Simulation summary

Q: What does r²SCAN+D3(BJ) give for LiPSe2 [Cc, no. 9]?
A: The elastic Debye temperature θD is 255.9 K.

Task: estimate the GGA-PBE result for NbCo2Al [P4/mmm].
Answer: elastic Debye temperature θD 489.8 K

Q: What does GGA-PBE give for CdZn2Se3 [P3m1]?
A: The elastic Debye temperature θD is 229.4 K.

Q: What does GGA-PBEsol give for NbC [P-6m2]?
A: The elastic Debye temperature θD is 551.6 K.
When NbC (Fm-3m) is measured, the Debye temperature is 790 K (calorimetric, T³ term of the low-temperature heat capacity).

Q: What does GGA-PBE give for c-Si?
A: The elastic Debye temperature θD is 627.1 K.
In the lab, it shows a Debye temperature of 645 K (single crystal, 280 K).

Q: What does r²SCAN give for the thorium tungsten boride ThWB4 [Cmmm, no. 65]?
A: The elastic Debye temperature θD is 619.1 K.

Q: What does EAM (force field) give for Ag2CuAl [C2/c]?
A: The elastic Debye temperature θD is 293.4 K.

Q: What does PBE+D3(BJ) give for wurtzite AlAs [P63mc]?
A: The elastic Debye temperature θD is 382.5 K.
As measured, AlAs (sphalerite, F-43m) has a Debye temperature of 417 K.

Q: What does GGA-PBE give for Ge9C [R3m, no. 160]?
A: The elastic Debye temperature θD is 355.7 K.

Q: What does r²SCAN give for the manganese copper antimonide MnCuSb [F-43m, no. 216] (on the lattice of MnPtSb)?
A: The elastic Debye temperature θD is 269.6 K.

Task: estimate the MACE-MPA-0 (machine-learned potential) result for In2GaP3 [Cm].
Answer: elastic Debye temperature θD 310.8 K

Q: What does PET-OMat-S (machine-learned potential) give for CSi7 [Amm2, no. 38]?
A: The elastic Debye temperature θD is 646.5 K.

Task: estimate the GGA-PBE result for ZrSiN2O [P2_1, no. 4].
Answer: elastic Debye temperature θD 448.9 K and hole effective mass (harmonic mean over directions) 2.904 m0

Task: estimate the GGA-PBEsol result for SiGe [P-6m2, no. 187].
Answer: elastic Debye temperature θD 449.5 K

Q: What does GGA-PBE give for the lead mercury telluride PbHgTe2 [R-3m, no. 166]?
A: The elastic Debye temperature θD is 122.8 K.

Task: estimate the GGA-PBEsol result for the niobium germanide NbGe2 [I4/mmm, no. 139].
Answer: elastic Debye temperature θD 506.7 K